Calculated properties

Task: estimate the PBE result for calcite-type VBO₃ (AFM stacking of FM (0001) layers).
Answer: unit-cell parameter a 4.637 Å, c-axis lattice parameter 14.68 Å, calculated density 3.999 g/cc and average nearest-neighbor distance ⟨d_NN⟩ 1.515 Å
In experiments on VBO3 (R-3c), a = 4.573, c = 14.32 Å (diffraction).

Q: What does RPBE give for NbTaAl₂S₈ (C2) (biaxial ε_∥ = +3%, (001) plane)?
A: The calculated direct gap E_g,dir is 1.472 eV.

Q: What does revTPSS give for a 2D sheet of Ge₂SSe (biaxial in-plane strain ε = +1.2%)?
A: The ionization energy is 4.93 eV.

Q: What does PBEsol give for AlGaAsSb (Pmm2) (-2.25% [100] uniaxial strain, lateral dimensions fixed)?
A: The strain energy is 4.990 meV/atom and the stress along the uniaxial loading direction (positive for tension) is -2.743 GPa.

Q: What does PBEsol give for NbP (I41md) (-1.6% uniaxial strain along [110])?
A: The strain energy is 5.015 meV/atom and the stress along the uniaxial loading direction (positive for tension) is -6.386 GPa.

Q: What does PBEsol give for VSi (Pnma)?
A: The DOS within ~0.4 eV of E_F is 0.908 states/eV per atom.

Q: What does PBE give for Cd₂SSe (P-4m2)?
A: The calculated density is 4.998 g/cc, the average nearest-neighbor distance ⟨d_NN⟩ is 2.616 Å, the unit-cell parameter a is 4.291 Å, the c-axis lattice parameter is 12.12 Å and the Cd-site bond length averaged over the 4 nearest neighbours is 2.627 Å.

Task: estimate the PBE result for Zn₄GeSiO₈ (I-4) (uniaxial strain ∥ [110]: +1%).
Answer: volume 12.2 Å³ per atom

Task: estimate the PBEsol result for AuNaC₂N₂ (R-3) (under an applied pressure of 10 GPa) (remark: doubtful: the k-mesh, or the interpolation on it, may be too coarse).
Answer: volume 13.3 Å³ per atom

Q: What does PBEsol+D3(BJ) give for Li2CdSiSe4 (I-4)?
A: The harmonic mean of the directional hole effective masses is 0.921 m0.

Task: estimate the SevenNet-0 (machine-learned potential) result for Ca2ZrRuO6 (P4/mmm).
Answer: volume 13.4 Å³ per atom

Q: What does MACE-MPA-0 (machine-learned potential) give for TlCu₂LaBa₂O₇ (Pmm2) (uniaxial strain ∥ [001]: +0.5%)?
A: The volume is 15.5 Å³ per atom.

Q: What does PBE give for WTa₃C₂N₂ (Cm) (biaxial ε_∥ = -2.4%, (100) plane)?
A: The DOS within ~0.2 eV of E_F is 0.364 states/eV per atom, the strain energy is 32.45 meV/atom and the mean in-plane stress σ_∥ (positive = tensile) is -20.44 GPa.

Q: What does r2SCAN give for Zn₂Mn₄K₂O₇ (P4₂/mnm)?
A: The maximum local spin moment is 4.370 Bohr magnetons.

Task: estimate the PET-OMAD-S (machine-learned potential) result for Ti₂ZrHfSi₄ (Pm).
Answer: ΔE_f -0.88 eV atom⁻¹

Task: estimate the vdW-DF2 result for CdZn3O4 (Amm2) (+1% biaxial strain in the (001) plane).
Answer: harmonic mean of the directional hole effective masses 0.272 m0

Q: What does PET-OMAD-S (machine-learned potential) give for Hf₂SrBaO₆ (P4/mmm) (biaxial ε_∥ = -1%, (001) plane)?
A: The strain energy is 3.446 meV/atom and the mean in-plane stress σ_∥ (positive = tensile) is -4.025 GPa.

Task: estimate the PET-OMat-S (machine-learned potential) result for Mg₄CdO₅ (I-4m2) (biaxial ε_∥ = +1.6%, (001) plane).
Answer: volume 13.2 Å³ per atom

Q: What does LDA give for Al₄As₃Sb (R3m) (biaxial ε_∥ = +1.2%, (10-10) plane)?
A: The harmonic mean of the directional hole effective masses is 0.232 m0.

Task: estimate the PBEsol result for chalcopyrite MgSiN₂ (I-42d).
Answer: ΔE_f -1.25 eV atom⁻¹

Task: estimate the RPBE+D3 result for AlBNP (P3m1) (under an applied pressure of 5 GPa).
Answer: calculated direct gap E_g,dir 1.479 eV

Q: What does r2SCAN give for Ni₆Ir₂GeSi₇ (Pm)?
A: The DOS within ~0.4 eV of E_F is 0.253 states/eV per atom.

Q: What does PBE give for a 2D sheet of SnO?
A: The electron affinity χ is 2.36 eV.

Task: estimate the rigid-ion Morse (force field) result for SnTiSr₂O₆ (I4/m) (biaxial ε_∥ = -4.5%, (100) plane).
Answer: volume 12.0 Å³ per atom